- Cu(111) with Pb in a quarter of its top layer: r2SCAN+rVV10 (remark: the added element's arrangement is assumed) work function 4.1 eV
- iridium monosilicide(201) (Pnma, orthorhombic), outer planes as cut: Si/Si/Ir/IrSi at depths of 0.0/0.4/0.7/0.9 Å, axes: 5.6 × 3.3 × 6.3 Å: optB88-vdW//rev-vdW-DF2 (remark: not checked against measurements) work function 4.9 eV [experiment: IrSi (Pnma): work function = 5.08 eV (photoemission in UHV)]
- iridium (111) surface with a quarter of its top-layer atoms replaced by cobalt: r2SCAN+rVV10 (remark: the added element's arrangement is assumed) work function 5.5 eV
- platinum(775) (Fm3̄m, cubic), off-cut from (111), not reconstructed: LDA on rescaled PBEsol geometries (remark: not checked against measurements) work function 5.9 eV [experiment: Pt (Fm-3m): work function = 5.7 eV (approximate mid-value of reported values)]